tetragonal NbPO5 (space group #129) | LAK | atomic volume: 12.3 Å3/atom; vs experiment: NbPO5 (P4/n): volume 11.97 Å³/atom (diffraction)
Al2SeS, sheet | PBEsol (remark: doubtful) | CBM depth below vacuum: 4.10 eV
ReSSe (space group P-3m1), sheet, 3 layers | PBE+D3(BJ) | energy of cleavage: 0.70 J m-2
In2GaAlSb4 (space group Cm), (010) surface, 9.1 Å film | r2SCAN+D3(BJ) | ionisation energy: 4.87 eV
monoclinic Pb6S5Se (space group #10), (110) face, 7.4 Å thick film | PBE | ionisation energy: 5.10 eV
monoclinic ZrTaVSi6 (space group #3) | PBEsol | density of states N(E) averaged over approximately E_F ± 0.4 eV: 0.299 states/eV per atom | alloy formation enthalpy from the C222 parent compounds ZrTa2Si6 and ZrV2Si6: 7.705 meV/atom
monoclinic ordered Al0.75In0.25N (space group #8), (010) face, 8.0 Å thick film | r2SCAN | ionisation energy: 5.54 eV
rhombohedral Mg8Te3SSe4 (space group #166) | HSE06 (remark: doubtful: it includes the strain energy of another functional's geometry) | alloy formation enthalpy from the R-3m parent compounds Mg2SSe and Mg2TeSe: 27.85 meV/atom